Calculated properties

Within PBEsol, HfMoTi2N4 (space group P4mm) (remark: without LO-TO splitting) is found to have a highest zone-center phonon frequency of 622 cm-1.
L12 Al₃Hf (space group Pm-3m, No. 221) was studied in PET-OMAD-S (machine-learned potential) (remark: without LO-TO splitting), where its highest zone-center phonon frequency equals 305 cm-1.
Al₃CuPtCo (space group P4mm, No. 99) was studied in PET-OMat-S (machine-learned potential) (remark: without LO-TO splitting), where its highest zone-center phonon frequency equals 361 cm-1.
Within r2SCAN, α-Zr (space group P6₃/mmc, No. 194) (under an applied pressure of 4 GPa) (remark: without LO-TO splitting) is found to have a highest zone-center phonon frequency of 163 cm-1.
Within PBEsol, ringwoodite (Mg₂SiO₄) (under uniaxial strain of +0.8% in the [001] direction) (remark: without LO-TO splitting) is found to have a highest zone-center phonon frequency of 807 cm-1. As measured, unstrained Mg2SiO4 (spinel, Fd-3m) has a highest zone-centre phonon of 837 cm⁻¹ (powder, micro-Raman).
TiHf₂N₃ (space group P-3m1, No. 164) was studied in PBEsol (remark: without LO-TO splitting), where its highest zone-center phonon frequency equals 552 cm-1.
PtK₂C₂ (space group P-3m1, No. 164) was studied in PBEsol (remark: without LO-TO splitting), where its highest zone-center phonon frequency equals 1795 cm-1. Experiment gives it a highest zone-centre phonon of 1840 cm⁻¹ (powder, Raman).
Within r2SCAN, AlMo₃ (space group Pm-3m, No. 221) (remark: without LO-TO splitting) is found to have a highest zone-center phonon frequency of 340 cm-1.